| formula | symmetry | method | remark | volume [Å³ per atom] | experiment |
|---|---|---|---|---|---|
| Ag3Al8Ir2Ni2Pt | Amm2, No. 38 | PET-OMat-S (machine-learned potential) | - | 14.4 | - |
| I2PSbSr4 | P2/m, No. 10 | PET-MAD-S 1.6 (machine-learned potential) | - | 37.3 | - |
| Cr3ScW2 | Cm, No. 8 | r2SCAN | - | 14.3 | - |
| NiRhSb2Sr | P4/nmm, No. 129 | MACE-MPA-0 (machine-learned potential) | - | 21.7 | - |
| Fe3Mn2Ni2Pd3 | P4mm, No. 99 | r2SCAN | not the ground state | 13.3 | - |
| Ag5La2LiY4 | I4/mmm, No. 139 | r2SCAN | - | 25.2 | - |
| CaHf2Ir2 | Fmmm, No. 69 | SevenNet-0 (machine-learned potential) | - | 22.1 | - |
| CoGe2Zr2 | C2/m, No. 12 | SevenNet-0 (machine-learned potential) | - | 17.1 | - |
| YZn2Sn2 | Cmcm | PBEsol | - | 20.6 | - |
| CuIn3 | P2_1/m, No. 11 | PBEsol | - | 21.1 | - |
| Br2IZr | Cmcm, No. 63 | r2SCAN+D3(BJ) | - | 33.7 | - |
| BiPd4Pt4 | I4/mmm, No. 139 | MACE-MPA-0 (machine-learned potential) | - | 16.5 | - |
| ordered Cd0.8Hg0.2Se | R3m, No. 160 | PBEsol | - | 28.4 | - |
| Mg2O8STe | P-4m2, No. 115 | PBEsol | - | 23.0 | - |
| ordered In0.8Ga0.2P | I-4m2, No. 119 | PBEsol | - | 24.3 | - |
| Ag4CaGe3ScSr | I2_12_12_1, No. 24 | PET-MAD-S 1.6 (machine-learned potential) | - | 21.8 | - |
| AlAs2B4P3 | Imm2, No. 44 | LDA | - | 13.7 | - |
| CdCu2GeSSe3 | Cm, No. 8 | r2SCAN | - | 22.2 | - |
| BaSrMgPd | R3m | r2SCAN+SOC | - | 38.7 | - |
| CoNi9Pt2 | P-3m1, No. 164 | r2SCAN+rVV10 | - | 11.4 | - |
| Co5In2Ni | Cm | SevenNet-l3i5 (machine-learned potential) | - | 14.0 | - |
| Pb2Ru | P4/mmm, No. 123 | HSE06 | - | 23.6 | - |
| Sc8Hf2Zr | P-1 | PBEsol | doubtful: it relaxed to a cell whose proportions differ from the given one's by over 8% | 22.8 | - |
| CuInTe2 | Pmn2_1, No. 31 | r2SCAN | - | 30.4 | CuInTe2 (I-42d): volume 29.33 Å³/atom (diffraction) |